Relaxed structures from a DFT study of Pt on Mo's site in MoSe2 (P63/mmc)

They can include metastable forms and reference structures, such as a clean host or a free molecule. Learned potentials proposed many of the starting structures, and made any amorphous part.

A periodic cell (Mo37PtSe76), relaxed in r2SCAN+rVV10:
114
Lattice="-11.5687 -8.5875 0 -13.2214 5.725 0 -6.6107 0 -13.0926" pbc="T T T"
Se -29.513 -2.054 -11.642
Se -8.389 0.926 -11.56
Se -24.769 -4.778 -11.473
Se -26.389 -1.924 -11.48
Se -23.143 -1.884 -11.458
Se -13.244 -1.923 -11.461
Se -9.961 -1.931 -11.505
Se -18.189 0.931 -11.471
Se -14.87 0.926 -11.474
Se -11.596 0.95 -11.498
Se -24.827 0.964 -11.46
Se -21.508 0.962 -11.477
Se -16.458 3.73 -11.518
Se -19.837 3.791 -11.506
Se -14.952 -4.764 -11.419
Se -21.494 -4.709 -11.443
Se -19.843 -1.912 -11.426
Se -16.559 -1.937 -11.423
Se -18.236 -4.919 -11.199
Pt -18.066 -7.284 -10.05
Mo -8.326 -0.961 -9.868
Mo -18.084 4.708 -9.88
Mo -14.824 -6.711 -9.831
Mo -26.432 -3.849 -9.824
Mo -23.155 -3.791 -9.79
Mo -13.253 -3.818 -9.79
Mo -14.879 -0.953 -9.797
Mo -11.575 -0.955 -9.818
Mo -24.794 -0.942 -9.8
Mo -21.504 -0.914 -9.795
Mo -18.195 -0.936 -9.775
Mo -23.159 1.924 -9.814
Mo -19.844 1.908 -9.829
Mo -16.523 1.881 -9.817
Mo -13.224 1.894 -9.813
Mo -10.019 1.981 -9.824
Mo -19.906 -3.757 -9.697
Mo -16.585 -3.772 -9.685
Se -8.224 1.052 -8.297
Se -16.461 -7.691 -8.223
Se -26.425 -1.937 -8.155
Se -9.913 -1.885 -8.158
Se -19.833 3.845 -8.217
Se -16.508 3.778 -8.161
Se -21.548 -4.756 -8.102
Se -14.904 -4.807 -8.124
Se -11.583 -4.756 -8.141
Se -23.151 -1.878 -8.131
Se -13.223 -1.907 -8.144
Se -19.875 -1.823 -8.094
Se -16.524 -1.838 -8.097
Se -11.579 0.947 -8.143
Se -21.496 0.994 -8.149
Se -18.197 0.983 -8.145
Se -14.869 0.953 -8.145
Se -13.232 3.804 -8.147
Se -18.229 -4.55 -7.964
Se -18.173 -6.676 -4.926
Se -14.868 -6.679 -4.92
Se -11.565 -6.679 -4.916
Se -23.136 -3.814 -4.921
Se -19.832 -3.814 -4.925
Se -16.519 -3.814 -4.923
Se -13.218 -3.817 -4.918
Se -9.916 -3.815 -4.92
Se -21.485 -0.952 -4.919
Se -18.174 -0.954 -4.923
Se -14.867 -0.956 -4.919
Se -11.566 -0.956 -4.92
Se -8.261 -0.952 -4.926
Se -4.955 -0.953 -4.926
Se -19.831 1.911 -4.924
Se -16.524 1.907 -4.923
Se -13.219 1.907 -4.923
Se -9.91 1.905 -4.926
Se -14.872 4.773 -4.922
Mo -13.216 -7.633 -3.258
Mo -21.48 -4.772 -3.266
Mo -18.174 -4.766 -3.268
Mo -14.869 -4.767 -3.259
Mo -11.565 -4.77 -3.258
Mo -8.261 -4.766 -3.263
Mo -23.133 -1.907 -3.257
Mo -19.828 -1.906 -3.266
Mo -16.521 -1.907 -3.261
Mo -13.215 -1.909 -3.258
Mo -9.911 -1.907 -3.262
Mo -6.608 -1.906 -3.266
Mo -18.178 0.956 -3.264
Mo -14.87 0.954 -3.263
Mo -11.564 0.953 -3.264
Mo -8.256 0.954 -3.266
Mo -4.954 0.956 -3.264
Mo -16.524 3.817 -3.265
Mo -13.219 3.815 -3.265
Se -14.874 -6.677 -1.604
Se -11.563 -6.679 -1.595
Se -23.134 -3.825 -1.608
Se -19.828 -3.816 -1.608
Se -16.525 -3.815 -1.602
Se -13.215 -3.817 -1.596
Se -9.915 -3.815 -1.599
Se -6.61 -3.814 -1.604
Se -18.177 -0.952 -1.605
Se -14.87 -0.954 -1.601
Se -11.563 -0.954 -1.601
Se -8.258 -0.954 -1.605
Se -4.957 -0.954 -1.607
Se -21.475 -0.949 -1.606
Se -16.526 1.908 -1.607
Se -13.217 1.906 -1.605
Se -9.91 1.905 -1.608
Se -6.607 1.912 -1.607
Se -14.873 4.767 -1.604

A periodic cell (Mo37PtSe76, charge -2), relaxed in r2SCAN+rVV10:
114
Lattice="-11.5687 -8.5875 0 -13.2214 5.725 0 -6.6107 0 -13.0926" pbc="T T T"
Se -16.309 -7.697 -11.588
Se -8.47 0.898 -11.583
Se -24.766 -4.78 -11.462
Se -9.982 -1.957 -11.509
Se -26.361 -1.928 -11.512
Se -23.106 -1.898 -11.459
Se -13.25 -1.912 -11.461
Se -24.799 0.944 -11.462
Se -18.181 0.934 -11.46
Se -14.892 0.935 -11.473
Se -11.643 0.936 -11.516
Se -21.483 0.954 -11.476
Se -19.833 3.809 -11.497
Se -16.464 3.763 -11.512
Se -21.463 -4.726 -11.44
Se -14.891 -4.733 -11.437
Se -19.811 -1.941 -11.427
Se -16.55 -1.948 -11.43
Se -18.179 -4.997 -11.172
Pt -18.173 -7.356 -10.061
Mo -8.366 -0.985 -9.876
Mo -18.078 4.737 -9.875
Mo -14.704 -6.646 -9.834
Mo -26.429 -3.826 -9.823
Mo -23.131 -3.801 -9.797
Mo -13.217 -3.81 -9.797
Mo -24.768 -0.972 -9.805
Mo -18.178 -0.955 -9.773
Mo -11.588 -0.957 -9.82
Mo -21.464 -0.927 -9.798
Mo -14.899 -0.945 -9.796
Mo -23.144 1.904 -9.816
Mo -19.834 1.916 -9.828
Mo -16.523 1.905 -9.812
Mo -13.242 1.882 -9.811
Mo -10.084 1.949 -9.835
Mo -19.878 -3.783 -9.704
Mo -16.484 -3.783 -9.704
Se -16.493 -7.568 -8.298
Se -8.286 1.032 -8.304
Se -9.933 -1.907 -8.158
Se -21.476 0.982 -8.151
Se -16.512 3.818 -8.155
Se -13.224 3.806 -8.159
Se -19.835 3.865 -8.222
Se -21.525 -4.776 -8.12
Se -14.833 -4.782 -8.123
Se -11.556 -4.775 -8.149
Se -26.396 -1.934 -8.129
Se -23.115 -1.893 -8.14
Se -19.84 -1.864 -8.096
Se -16.521 -1.872 -8.092
Se -13.228 -1.901 -8.148
Se -11.613 0.934 -8.129
Se -18.191 0.98 -8.15
Se -14.888 0.956 -8.141
Se -18.183 -4.625 -7.961
Se -18.178 -6.675 -4.935
Se -14.872 -6.676 -4.927
Se -11.567 -6.677 -4.921
Se -23.137 -3.811 -4.926
Se -19.831 -3.815 -4.938
Se -16.522 -3.815 -4.935
Se -13.217 -3.813 -4.925
Se -9.917 -3.815 -4.925
Se -21.486 -0.952 -4.925
Se -18.177 -0.952 -4.931
Se -14.868 -0.954 -4.924
Se -11.568 -0.955 -4.925
Se -8.264 -0.95 -4.933
Se -4.958 -0.948 -4.935
Se -19.832 1.912 -4.931
Se -16.525 1.91 -4.929
Se -13.22 1.911 -4.927
Se -9.913 1.908 -4.931
Se -14.872 4.774 -4.926
Mo -13.219 -7.631 -3.262
Mo -21.482 -4.769 -3.269
Mo -18.176 -4.765 -3.276
Mo -14.871 -4.765 -3.265
Mo -11.567 -4.769 -3.262
Mo -8.262 -4.766 -3.268
Mo -23.136 -1.906 -3.261
Mo -19.83 -1.907 -3.271
Mo -16.524 -1.908 -3.269
Mo -13.217 -1.908 -3.261
Mo -9.914 -1.906 -3.265
Mo -6.609 -1.904 -3.272
Mo -18.179 0.958 -3.269
Mo -14.871 0.957 -3.266
Mo -11.567 0.955 -3.268
Mo -8.26 0.956 -3.27
Mo -4.959 0.957 -3.27
Mo -16.527 3.82 -3.271
Mo -13.22 3.818 -3.266
Se -14.878 -6.674 -1.61
Se -11.567 -6.677 -1.596
Se -23.135 -3.819 -1.606
Se -19.828 -3.815 -1.612
Se -16.527 -3.813 -1.607
Se -13.216 -3.818 -1.598
Se -9.917 -3.816 -1.6
Se -6.609 -3.812 -1.608
Se -18.177 -0.951 -1.611
Se -14.873 -0.953 -1.605
Se -11.565 -0.952 -1.602
Se -8.26 -0.952 -1.608
Se -4.959 -0.952 -1.611
Se -21.477 -0.949 -1.608
Se -16.527 1.911 -1.61
Se -13.219 1.909 -1.605
Se -9.912 1.909 -1.611
Se -6.61 1.915 -1.612
Se -14.875 4.769 -1.607

A periodic cell (Mo37PtSe76, charge -1, atomic moments summing to 0.9 μB), relaxed in r2SCAN+rVV10:
114
Lattice="-11.5687 -8.5875 0 -13.2214 5.725 0 -6.6107 0 -13.0926" pbc="T T T"
Se -16.317 -7.729 -11.614
Se -8.46 0.902 -11.584
Se -24.777 -4.78 -11.471
Se -9.988 -1.95 -11.513
Se -26.38 -1.933 -11.508
Se -23.131 -1.895 -11.465
Se -13.261 -1.917 -11.468
Se -18.197 0.935 -11.469
Se -14.897 0.933 -11.477
Se -11.641 0.939 -11.513
Se -24.823 0.952 -11.469
Se -21.504 0.955 -11.484
Se -19.849 3.801 -11.507
Se -16.476 3.75 -11.518
Se -21.484 -4.723 -11.443
Se -14.933 -4.746 -11.432
Se -19.834 -1.93 -11.43
Se -16.566 -1.939 -11.433
Se -18.211 -4.958 -11.193
Pt -18.158 -7.332 -10.066
Mo -8.364 -0.977 -9.879
Mo -18.097 4.727 -9.882
Mo -14.753 -6.682 -9.842
Mo -26.441 -3.836 -9.829
Mo -23.152 -3.798 -9.799
Mo -13.242 -3.813 -9.8
Mo -24.789 -0.957 -9.81
Mo -11.598 -0.959 -9.825
Mo -21.492 -0.922 -9.803
Mo -18.195 -0.946 -9.778
Mo -14.9 -0.949 -9.8
Mo -23.162 1.908 -9.822
Mo -19.853 1.912 -9.834
Mo -16.535 1.895 -9.818
Mo -13.249 1.889 -9.816
Mo -10.069 1.952 -9.836
Mo -19.896 -3.772 -9.704
Mo -16.544 -3.771 -9.697
Se -16.495 -7.615 -8.28
Se -8.28 1.031 -8.307
Se -11.579 -4.768 -8.153
Se -9.94 -1.903 -8.164
Se -21.498 0.985 -8.156
Se -18.208 0.984 -8.152
Se -16.525 3.804 -8.164
Se -13.236 3.806 -8.159
Se -19.849 3.857 -8.225
Se -21.544 -4.771 -8.118
Se -14.874 -4.793 -8.131
Se -26.414 -1.939 -8.144
Se -23.14 -1.886 -8.144
Se -13.237 -1.905 -8.15
Se -19.866 -1.845 -8.102
Se -16.533 -1.85 -8.097
Se -11.615 0.935 -8.14
Se -14.893 0.956 -8.146
Se -18.21 -4.586 -7.972
Se -18.175 -6.676 -4.937
Se -14.87 -6.677 -4.93
Se -11.565 -6.679 -4.925
Se -23.135 -3.813 -4.93
Se -19.831 -3.815 -4.938
Se -16.519 -3.814 -4.935
Se -13.217 -3.815 -4.928
Se -9.916 -3.815 -4.93
Se -21.485 -0.953 -4.929
Se -18.174 -0.953 -4.933
Se -14.867 -0.955 -4.927
Se -11.567 -0.956 -4.929
Se -8.262 -0.951 -4.938
Se -4.955 -0.95 -4.938
Se -19.831 1.911 -4.935
Se -16.523 1.909 -4.932
Se -13.219 1.909 -4.931
Se -9.911 1.906 -4.935
Se -14.871 4.773 -4.93
Mo -13.218 -7.632 -3.267
Mo -21.48 -4.771 -3.274
Mo -18.174 -4.766 -3.279
Mo -14.869 -4.767 -3.268
Mo -11.565 -4.77 -3.267
Mo -8.261 -4.766 -3.273
Mo -23.134 -1.907 -3.265
Mo -19.828 -1.907 -3.275
Mo -16.521 -1.908 -3.271
Mo -13.215 -1.909 -3.266
Mo -9.912 -1.907 -3.271
Mo -6.608 -1.905 -3.278
Mo -18.178 0.957 -3.274
Mo -14.87 0.955 -3.27
Mo -11.565 0.954 -3.272
Mo -8.258 0.955 -3.275
Mo -4.956 0.956 -3.274
Mo -16.526 3.819 -3.275
Mo -13.219 3.816 -3.272
Se -14.876 -6.676 -1.614
Se -11.565 -6.678 -1.602
Se -23.133 -3.822 -1.613
Se -19.828 -3.816 -1.617
Se -16.525 -3.814 -1.61
Se -13.214 -3.818 -1.603
Se -9.914 -3.816 -1.607
Se -6.609 -3.812 -1.615
Se -18.176 -0.951 -1.615
Se -14.87 -0.954 -1.608
Se -11.562 -0.953 -1.608
Se -8.259 -0.953 -1.614
Se -4.958 -0.953 -1.616
Se -21.476 -0.948 -1.614
Se -16.526 1.91 -1.615
Se -13.217 1.908 -1.611
Se -9.911 1.907 -1.616
Se -6.609 1.913 -1.616
Se -14.873 4.768 -1.613

A periodic cell (Mo37PtSe76, charge +1, atomic moments summing to 0.9 μB), relaxed in r2SCAN+rVV10:
114
Lattice="-11.5687 -8.5875 0 -13.2214 5.725 0 -6.6107 0 -13.0926" pbc="T T T"
Se -29.517 -2.065 -11.647
Se -8.36 0.903 -11.565
Se -24.753 -4.793 -11.482
Se -26.38 -1.941 -11.487
Se -23.123 -1.913 -11.471
Se -13.223 -1.945 -11.469
Se -9.935 -1.95 -11.51
Se -24.803 0.943 -11.473
Se -21.487 0.941 -11.485
Se -18.168 0.919 -11.478
Se -14.854 0.915 -11.48
Se -11.586 0.923 -11.505
Se -16.449 3.723 -11.521
Se -19.819 3.77 -11.514
Se -14.935 -4.778 -11.426
Se -21.457 -4.743 -11.44
Se -19.818 -1.922 -11.44
Se -16.534 -1.945 -11.431
Se -18.2 -4.885 -11.25
Pt -18.042 -7.208 -10.067
Mo -8.29 -0.98 -9.872
Mo -18.088 4.702 -9.882
Mo -14.835 -6.742 -9.84
Mo -26.415 -3.863 -9.83
Mo -23.134 -3.817 -9.8
Mo -13.23 -3.846 -9.799
Mo -24.776 -0.961 -9.813
Mo -18.173 -0.952 -9.781
Mo -14.855 -0.968 -9.804
Mo -11.554 -0.976 -9.825
Mo -21.488 -0.94 -9.805
Mo -23.137 1.902 -9.822
Mo -19.823 1.891 -9.835
Mo -16.506 1.871 -9.822
Mo -13.205 1.886 -9.82
Mo -9.986 1.921 -9.834
Mo -19.861 -3.753 -9.702
Mo -16.557 -3.78 -9.691
Se -8.199 1.029 -8.29
Se -16.467 -7.694 -8.225
Se -26.414 -1.949 -8.167
Se -13.202 -1.932 -8.151
Se -9.891 -1.908 -8.165
Se -14.85 0.94 -8.152
Se -21.479 0.969 -8.157
Se -19.816 3.822 -8.215
Se -16.494 3.772 -8.166
Se -13.211 3.791 -8.152
Se -21.508 -4.783 -8.118
Se -14.884 -4.821 -8.13
Se -11.56 -4.781 -8.149
Se -23.133 -1.904 -8.142
Se -19.854 -1.83 -8.098
Se -16.501 -1.849 -8.102
Se -11.565 0.921 -8.15
Se -18.177 0.968 -8.149
Se -18.199 -4.53 -7.949
Se -18.176 -6.675 -4.933
Se -14.871 -6.679 -4.93
Se -11.566 -6.679 -4.927
Se -23.135 -3.814 -4.93
Se -19.833 -3.813 -4.931
Se -16.52 -3.812 -4.929
Se -13.219 -3.816 -4.929
Se -9.916 -3.814 -4.931
Se -21.485 -0.952 -4.928
Se -18.175 -0.953 -4.93
Se -14.869 -0.954 -4.928
Se -11.567 -0.954 -4.931
Se -8.262 -0.95 -4.936
Se -4.956 -0.952 -4.935
Se -19.831 1.911 -4.933
Se -16.525 1.909 -4.932
Se -13.219 1.907 -4.932
Se -9.911 1.906 -4.934
Se -14.872 4.773 -4.932
Mo -13.217 -7.633 -3.269
Mo -21.481 -4.772 -3.274
Mo -18.175 -4.766 -3.275
Mo -14.869 -4.768 -3.27
Mo -11.565 -4.77 -3.27
Mo -8.263 -4.766 -3.274
Mo -23.134 -1.907 -3.268
Mo -19.829 -1.906 -3.273
Mo -16.522 -1.906 -3.269
Mo -13.217 -1.908 -3.269
Mo -9.913 -1.906 -3.273
Mo -6.609 -1.906 -3.276
Mo -18.179 0.957 -3.273
Mo -14.871 0.955 -3.272
Mo -11.565 0.954 -3.273
Mo -8.258 0.955 -3.274
Mo -4.956 0.956 -3.273
Mo -16.526 3.818 -3.275
Mo -13.22 3.815 -3.275
Se -14.874 -6.677 -1.615
Se -11.565 -6.678 -1.608
Se -23.136 -3.823 -1.618
Se -19.829 -3.815 -1.616
Se -16.523 -3.815 -1.612
Se -13.216 -3.817 -1.608
Se -9.916 -3.814 -1.61
Se -6.611 -3.813 -1.615
Se -18.177 -0.951 -1.613
Se -14.87 -0.953 -1.61
Se -11.564 -0.954 -1.612
Se -8.26 -0.954 -1.614
Se -4.958 -0.954 -1.617
Se -21.478 -0.948 -1.616
Se -16.526 1.91 -1.616
Se -13.218 1.908 -1.615
Se -9.912 1.906 -1.616
Se -6.608 1.912 -1.615
Se -14.873 4.768 -1.616

A periodic cell (Mo37PtSe76), relaxed in r2SCAN+rVV10:
114
Lattice="-11.5687 -8.5875 0 -13.2214 5.725 0 -6.6107 0 -13.0926" pbc="T T T"
Se -18.185 -4.526 -11.636
Se -8.389 0.837 -11.577
Se -24.807 -4.781 -11.478
Se -21.513 -4.771 -11.512
Se -13.23 -1.953 -11.475
Se -9.946 -1.95 -11.506
Se -23.156 -1.915 -11.49
Se -16.515 -1.869 -11.502
Se -19.865 -1.821 -11.523
Se -24.807 0.927 -11.473
Se -14.873 0.947 -11.483
Se -11.626 0.92 -11.515
Se -21.498 0.965 -11.476
Se -18.175 0.966 -11.48
Se -14.895 -4.841 -11.438
Se -26.478 -1.93 -11.43
Se -19.796 3.795 -11.45
Se -16.541 3.818 -11.435
Se -16.691 -7.589 -11.201
Pt -18.693 -6.313 -10.058
Mo -19.837 -3.717 -9.887
Mo -9.971 1.847 -9.876
Mo -13.231 -3.855 -9.804
Mo -26.433 -3.845 -9.784
Mo -23.143 -3.827 -9.837
Mo -16.498 -3.756 -9.842
Mo -8.277 -1.09 -9.83
Mo -24.784 -0.974 -9.809
Mo -14.871 -0.962 -9.824
Mo -11.578 -0.972 -9.829
Mo -21.507 -0.949 -9.829
Mo -18.187 -0.941 -9.833
Mo -23.162 1.898 -9.815
Mo -19.83 1.887 -9.803
Mo -16.51 1.882 -9.809
Mo -13.221 1.891 -9.823
Mo -14.861 -6.741 -9.702
Mo -18.165 4.697 -9.703
Se -8.2 0.921 -8.296
Se -21.462 -4.79 -8.223
Se -18.181 -4.715 -8.248
Se -23.131 -1.933 -8.16
Se -19.848 -1.885 -8.171
Se -16.532 -1.887 -8.165
Se -13.224 -1.93 -8.163
Se -21.504 0.941 -8.156
Se -18.173 0.938 -8.151
Se -14.858 0.932 -8.155
Se -11.565 0.935 -8.166
Se -13.193 3.792 -8.152
Se -14.904 -4.774 -8.134
Se -11.575 -4.794 -8.146
Se -26.382 -1.946 -8.111
Se -9.944 -1.93 -8.145
Se -16.479 3.743 -8.106
Se -19.857 3.763 -8.114
Se -16.362 -7.773 -7.97
Se -18.176 -6.677 -4.937
Se -14.869 -6.678 -4.935
Se -11.567 -6.675 -4.929
Se -23.135 -3.812 -4.934
Se -19.83 -3.814 -4.936
Se -16.528 -3.814 -4.935
Se -13.219 -3.815 -4.933
Se -9.913 -3.815 -4.932
Se -21.483 -0.953 -4.932
Se -18.179 -0.953 -4.932
Se -14.874 -0.951 -4.935
Se -4.957 -0.958 -4.934
Se -11.566 -0.95 -4.936
Se -8.26 -0.949 -4.937
Se -19.829 1.908 -4.932
Se -16.526 1.908 -4.932
Se -13.218 1.913 -4.934
Se -9.912 1.913 -4.938
Se -14.872 4.774 -4.932
Mo -13.219 -7.629 -3.271
Mo -21.483 -4.767 -3.275
Mo -18.178 -4.768 -3.275
Mo -14.874 -4.768 -3.276
Mo -11.566 -4.767 -3.27
Mo -8.259 -4.772 -3.274
Mo -23.135 -1.905 -3.272
Mo -19.831 -1.907 -3.273
Mo -16.526 -1.906 -3.274
Mo -13.22 -1.903 -3.278
Mo -9.913 -1.903 -3.278
Mo -6.609 -1.908 -3.273
Mo -18.177 0.955 -3.272
Mo -14.871 0.957 -3.275
Mo -11.564 0.959 -3.276
Mo -8.26 0.958 -3.276
Mo -4.955 0.954 -3.279
Mo -16.526 3.817 -3.274
Mo -13.216 3.82 -3.275
Se -14.876 -6.676 -1.617
Se -11.566 -6.675 -1.608
Se -23.134 -3.811 -1.611
Se -19.832 -3.815 -1.613
Se -16.527 -3.814 -1.616
Se -13.225 -3.809 -1.619
Se -9.908 -3.811 -1.619
Se -6.609 -3.817 -1.612
Se -21.485 -0.955 -1.61
Se -18.179 -0.954 -1.612
Se -8.261 -0.95 -1.617
Se -4.957 -0.953 -1.616
Se -14.873 -0.95 -1.617
Se -11.565 -0.95 -1.619
Se -16.524 1.909 -1.615
Se -13.217 1.912 -1.616
Se -9.913 1.913 -1.616
Se -6.608 1.91 -1.618
Se -14.871 4.77 -1.618

A periodic cell (Mo17PtSe36), relaxed in r2SCAN+rVV10 with forces of up to 0.12 eV/Å left:
54
Lattice="9.916 0 0 4.958 8.5875 0 0 0 13.0926" pbc="T T T"
Se 11.533 6.705 1.506
Se 1.783 0.867 1.562
Se 4.978 0.934 1.587
Se 3.27 3.821 1.629
Se 6.551 3.861 1.594
Se 4.956 6.71 1.624
Se 8.299 6.674 1.567
Se 8.291 0.993 1.724
Se 9.9 3.783 1.726
Pt 10.137 1.787 3.269
Mo 3.35 1.889 3.27
Mo 6.51 1.991 3.272
Mo 4.923 4.794 3.271
Mo 8.145 4.835 3.272
Mo 11.585 4.925 3.273
Mo 13.121 7.541 3.267
Mo 6.677 7.574 3.27
Mo 9.942 7.604 3.269
Se 8.297 0.998 4.814
Se 9.905 3.784 4.809
Se 3.271 3.821 4.914
Se 6.552 3.862 4.949
Se 4.953 6.711 4.915
Se 1.785 0.867 4.978
Se 4.975 0.934 4.952
Se 8.299 6.677 4.974
Se 11.54 6.716 5.032
Se 3.302 1.911 8.159
Se 6.607 1.911 8.159
Se 9.912 1.909 8.157
Se 4.95 4.773 8.157
Se 8.257 4.769 8.158
Se 11.561 4.772 8.156
Se 6.605 7.632 8.16
Se 9.911 7.638 8.16
Se 13.216 7.637 8.157
Mo 1.653 0.96 9.815
Mo 4.961 0.962 9.817
Mo 8.266 0.962 9.816
Mo 3.303 3.825 9.816
Mo 6.608 3.824 9.816
Mo 9.916 3.82 9.815
Mo 4.956 6.685 9.816
Mo 8.265 6.684 9.816
Mo 11.569 6.686 9.815
Se 3.302 1.912 11.473
Se 6.609 1.911 11.475
Se 9.913 1.909 11.473
Se 4.949 4.774 11.475
Se 8.259 4.769 11.473
Se 11.561 4.772 11.474
Se 6.605 7.634 11.472
Se 9.913 7.635 11.472
Se 13.216 7.638 11.474

A periodic cell (Mo37PtSe76, charge +2), relaxed in r2SCAN+rVV10:
114
Lattice="-11.5687 -8.5875 0 -13.2214 5.725 0 -6.6107 0 -13.0926" pbc="T T T"
Se -24.793 -4.773 -11.475
Se -21.474 -4.782 -11.477
Se -14.886 -4.777 -11.475
Se -18.173 -4.595 -11.535
Se -26.469 -1.926 -11.491
Se -23.165 -1.922 -11.484
Se -19.845 -1.868 -11.484
Se -16.5 -1.858 -11.49
Se -13.2 -1.913 -11.479
Se -9.916 -1.93 -11.507
Se -24.802 0.943 -11.482
Se -21.509 0.928 -11.481
Se -18.163 0.945 -11.485
Se -11.546 0.939 -11.491
Se -14.85 0.96 -11.48
Se -19.831 3.717 -11.506
Se -16.526 3.802 -11.508
Se -16.613 -7.661 -11.404
Se -8.171 0.923 -11.392
Mo -14.875 -6.705 -9.82
Pt -18.167 -6.381 -9.819
Mo -26.468 -3.822 -9.82
Mo -23.137 -3.822 -9.82
Mo -19.825 -3.765 -9.82
Mo -16.53 -3.752 -9.819
Mo -13.224 -3.823 -9.82
Mo -8.232 -1.103 -9.82
Mo -24.821 -0.967 -9.82
Mo -21.518 -0.97 -9.82
Mo -11.541 -0.959 -9.82
Mo -18.166 -0.942 -9.819
Mo -14.847 -0.948 -9.819
Mo -23.155 1.899 -9.82
Mo -19.836 1.856 -9.82
Mo -16.51 1.911 -9.82
Mo -13.196 1.904 -9.82
Mo -9.92 1.887 -9.82
Mo -18.212 4.626 -9.82
Se -16.614 -7.662 -8.237
Se -21.474 -4.782 -8.164
Se -14.885 -4.778 -8.165
Se -11.58 -4.781 -8.158
Se -23.165 -1.922 -8.156
Se -19.845 -1.868 -8.156
Se -13.2 -1.913 -8.16
Se -21.508 0.927 -8.158
Se -18.163 0.945 -8.154
Se -8.173 0.924 -8.248
Se -14.85 0.961 -8.16
Se -13.224 3.815 -8.164
Se -18.174 -4.596 -8.105
Se -26.469 -1.926 -8.148
Se -16.5 -1.859 -8.149
Se -9.915 -1.93 -8.132
Se -11.546 0.94 -8.149
Se -19.83 3.717 -8.134
Se -16.526 3.802 -8.132
Se -18.176 -6.678 -4.928
Se -14.875 -6.682 -4.932
Se -11.568 -6.679 -4.934
Se -23.137 -3.819 -4.93
Se -19.83 -3.815 -4.929
Se -16.525 -3.816 -4.928
Se -13.222 -3.818 -4.932
Se -9.913 -3.818 -4.932
Se -21.484 -0.954 -4.931
Se -18.179 -0.955 -4.929
Se -14.874 -0.954 -4.932
Se -11.568 -0.954 -4.934
Se -4.956 -0.952 -4.931
Se -8.26 -0.95 -4.934
Se -19.832 1.905 -4.931
Se -16.527 1.907 -4.931
Se -13.221 1.909 -4.931
Se -9.911 1.907 -4.935
Se -14.872 4.769 -4.93
Mo -13.219 -7.633 -3.275
Mo -21.483 -4.772 -3.274
Mo -18.177 -4.771 -3.27
Mo -14.871 -4.774 -3.272
Mo -11.567 -4.77 -3.275
Mo -8.262 -4.772 -3.271
Mo -23.137 -1.908 -3.275
Mo -19.831 -1.908 -3.271
Mo -16.524 -1.908 -3.271
Mo -13.22 -1.907 -3.275
Mo -9.913 -1.906 -3.277
Mo -6.609 -1.909 -3.275
Mo -18.178 0.954 -3.272
Mo -14.873 0.953 -3.274
Mo -11.566 0.954 -3.276
Mo -8.26 0.956 -3.272
Mo -4.956 0.954 -3.27
Mo -16.525 3.817 -3.272
Mo -13.22 3.817 -3.271
Se -14.869 -6.683 -1.612
Se -11.568 -6.678 -1.618
Se -23.136 -3.816 -1.614
Se -19.832 -3.818 -1.614
Se -16.524 -3.818 -1.614
Se -13.22 -3.814 -1.616
Se -9.916 -3.813 -1.617
Se -6.611 -3.817 -1.614
Se -21.487 -0.958 -1.611
Se -18.179 -0.955 -1.613
Se -14.872 -0.954 -1.614
Se -11.566 -0.954 -1.618
Se -8.261 -0.954 -1.617
Se -4.959 -0.956 -1.615
Se -16.525 1.907 -1.614
Se -13.22 1.905 -1.616
Se -9.915 1.907 -1.616
Se -6.609 1.908 -1.612
Se -14.873 4.774 -1.613
